First-principles data

1. Ba2ScTaO6 (P4/mmm, tetragonal): PBE theoretical Eg (direct) 1.268 eV; vs expt.: Ba2ScTaO6 (Fm-3m): band gap 4.66 eV (powder, diffuse reflectance)
2. aluminum arsenide, -1.5% biaxial strain in the (001) plane: PBEsol0 theoretical Eg (direct) 3.265 eV; vs expt.: unstrained AlAs (zincblende, F-43m): smallest direct gap 3.03 eV (300 K, excitonic gap, photoluminescence)
3. Sc2InAl3N6 (Amm2): PW91 theoretical Eg (direct) 0.933 eV
4. CsPbCl2Br perovskite (P4/mmm, tetragonal), -3% uniaxial strain along [100]: GW (G₀W₀@PBE) theoretical Eg (direct) 2.477 eV; vs expt.: unstrained CsPbCl2Br (alloy, Pnma): band gap 2.88 eV
5. In3GaTeSe3 (Cm, monoclinic): HSE06@PBE theoretical Eg (direct) 0.877 eV
6. Pb2Hg2Se3Te (Pm): HSEsol theoretical Eg (direct) 1.230 eV
7. Ga5AlP3As3 (Pm, monoclinic): LDA theoretical Eg (direct) 0.898 eV
8. CsTlBrF2 (Imm2, orthorhombic), +2% uniaxial strain along [001]: GLLB-SC theoretical Eg (direct) 3.885 eV
9. Li8PtO6 (R-3, rhombohedral), at 5 GPa: HSE06@PBE theoretical Eg (direct) 4.102 eV
10. SnSi3O8 (Immm, orthorhombic), -3% biaxial strain in the (001) plane: HSE06@PBE theoretical Eg (direct) 6.038 eV
11. Mg2Zn2SeTe3 (Fmm2, orthorhombic), -1.5% uniaxial strain along [100], other dimensions held: LDA theoretical Eg (direct) 1.431 eV
12. ScPb2TaO6 (Pmm2, orthorhombic), +2% uniaxial strain along [001], other dimensions held: PBE theoretical Eg (direct) 2.785 eV
13. WMoSe4 (P-6m2), +1.2% biaxial strain in the (0001) plane: PBE+D3(BJ) theoretical Eg (direct) 1.212 eV; vs expt.: unstrained WMoSe4 (alloy, P63/mmc): smallest direct gap 1.6 eV (80 K, reflectance)
14. Mo2SeTe3 (P-6m2, hexagonal), -1% biaxial strain in the (0001) plane: HSE06@PBE theoretical Eg (direct) 1.193 eV
15. NaN3 (C2/m), at 3 GPa: HSE06@PBE theoretical Eg (direct) 5.993 eV
16. PbCdI4 (P3m1, trigonal): PBE0@PBE theoretical Eg (direct) 3.600 eV